{"compound": "MoYN₂", "space_group": "P1̄", "system": "temperature: 300", "method": "DFT (r2SCAN)", "lattice thermal conductivity along the most conductive direction at 300 K (BTE, r2SCAN) [W/(m K)]": 18.45, "average lattice thermal conductivity κL at 300 K without isotope scattering (Boltzmann transport equation, r2SCAN) [W/(m K)]": 16.84, "r2SCAN BTE 4ph share of heat-carrying phonon scattering at T = 300 K [%]": 2.9, "phonon mean free path at which the normalized cumulative κL reaches 0.5 (BTE with r2SCAN, T = 300 K) [nm]": 68.1, "lattice thermal conductivity along the a axis at 300 K from the Boltzmann transport equation with r2SCAN [W/(m K)]": 18.35, "lattice contribution to the thermal conductivity along b at 300 K (Boltzmann transport, r2SCAN meta-GGA) [W/(m K)]": 15.70}
{"compound": "Ga₂Ag₂TeSe₃", "space_group": "C2", "method": "r²SCAN+rVV10", "lattice thermal conductivity along the most conductive direction at 300 K (BTE, r2SCAN) [W/(m K)]": 0.71}
{"compound": "Sn₃RbAs₃", "space_group": "Pnma", "method": "DFT (r2SCAN)", "lattice thermal conductivity along the most conductive direction at 300 K (BTE, r2SCAN) [W/(m K)]": 3.02}
{"compound": "Zn₂SrO₃", "space_group": "Cmc2₁", "system": "temperature: 300", "method": "DFT (r2SCAN)", "lattice thermal conductivity along the most conductive direction at 300 K (BTE, r2SCAN) [W/(m K)]": 5.44, "average lattice thermal conductivity κL at 300 K without isotope scattering (Boltzmann transport equation, r2SCAN) [W/(m K)]": 4.59, "r2SCAN BTE 4ph share of heat-carrying phonon scattering at T = 300 K [%]": 8.6, "phonon mean free path at which the normalized cumulative κL reaches 0.5 (BTE with r2SCAN, T = 300 K) [nm]": 16.9, "lattice thermal conductivity along the a axis at 300 K from the Boltzmann transport equation with r2SCAN [W/(m K)]": 3.44, "lattice contribution to the thermal conductivity along b at 300 K (Boltzmann transport, r2SCAN meta-GGA) [W/(m K)]": 4.73}
{"compound": "ZnMg₄Se₅", "space_group": "I4̄", "system": "temperature: 300", "method": "r²SCAN+rVV10", "lattice thermal conductivity along the most conductive direction at 300 K (BTE, r2SCAN) [W/(m K)]": 14.74, "average lattice thermal conductivity κL at 300 K without isotope scattering (Boltzmann transport equation, r2SCAN) [W/(m K)]": 15.10, "r2SCAN BTE 4ph share of heat-carrying phonon scattering at T = 300 K [%]": 14.0, "phonon mean free path at which the normalized cumulative κL reaches 0.5 (BTE with r2SCAN, T = 300 K) [nm]": 157.8, "lattice thermal conductivity along the a axis at 300 K from the Boltzmann transport equation with r2SCAN [W/(m K)]": 14.74, "lattice contribution to the thermal conductivity along b at 300 K (Boltzmann transport, r2SCAN meta-GGA) [W/(m K)]": 14.74}
{"compound": "NaSi₂N₃", "space_group": "Cmc2₁", "method": "DFT (r2SCAN)", "lattice thermal conductivity along the most conductive direction at 300 K (BTE, r2SCAN) [W/(m K)]": 42.19}
{"compound": "PdTeBrCl", "space_group": "P-1", "method": "r²SCAN+rVV10", "lattice thermal conductivity along the most conductive direction at 300 K (BTE, r2SCAN) [W/(m K)]": 3.40}
{"compound": "Na2Ca2TeO6", "space_group": "C2/m", "method": "DFT (r2SCAN)", "lattice thermal conductivity along the most conductive direction at 300 K (BTE, r2SCAN) [W/(m K)]": 6.95}
{"compound": "InCu₂BSe₄", "space_group": "I4̄", "method": "DFT (r2SCAN)", "lattice thermal conductivity along the most conductive direction at 300 K (BTE, r2SCAN) [W/(m K)]": 3.39}
{"compound": "ZnAg₂SiS₄", "space_group": "I4̄2m", "method": "DFT (r2SCAN)", "lattice thermal conductivity along the most conductive direction at 300 K (BTE, r2SCAN) [W/(m K)]": 1.09}
{"compound": "ZnCd₃Te₄", "space_group": "I4̄2m", "method": "r²SCAN+rVV10", "lattice thermal conductivity along the most conductive direction at 300 K (BTE, r2SCAN) [W/(m K)]": 4.40}
{"compound": "2H-MoSe₂", "space_group": "P6₃/mmc", "system": "temperature: 300", "method": "r²SCAN+rVV10", "lattice thermal conductivity along the most conductive direction at 300 K (BTE, r2SCAN) [W/(m K)]": 49.11, "average lattice thermal conductivity κL at 300 K without isotope scattering (Boltzmann transport equation, r2SCAN) [W/(m K)]": 37.10, "r2SCAN BTE 4ph share of heat-carrying phonon scattering at T = 300 K [%]": 2.0, "phonon mean free path at which the normalized cumulative κL reaches 0.5 (BTE with r2SCAN, T = 300 K) [nm]": 121.5, "lattice thermal conductivity along the a axis at 300 K from the Boltzmann transport equation with r2SCAN [W/(m K)]": 49.11, "lattice contribution to the thermal conductivity along b at 300 K (Boltzmann transport, r2SCAN meta-GGA) [W/(m K)]": 49.11, "expt.": "thermal conductivity = 35 W/(m K) (in the basal plane, 295 K, time-domain thermoreflectance)"}
{"compound": "Mg2TaN3", "space_group": "Cmc21", "method": "DFT (r2SCAN)", "lattice thermal conductivity along the most conductive direction at 300 K (BTE, r2SCAN) [W/(m K)]": 37.53}
{"compound": "wurtz-stannite CdAg₂GeS₄", "method": "r²SCAN+rVV10", "lattice thermal conductivity along the most conductive direction at 300 K (BTE, r2SCAN) [W/(m K)]": 0.73}
{"compound": "CdGa4As4S", "space_group": "R3m", "method": "r²SCAN+rVV10", "lattice thermal conductivity along the most conductive direction at 300 K (BTE, r2SCAN) [W/(m K)]": 19.16}
{"compound": "Sr₃SiO₅", "space_group": "P4/ncc", "method": "DFT (r2SCAN)", "lattice thermal conductivity along the most conductive direction at 300 K (BTE, r2SCAN) [W/(m K)]": 1.93}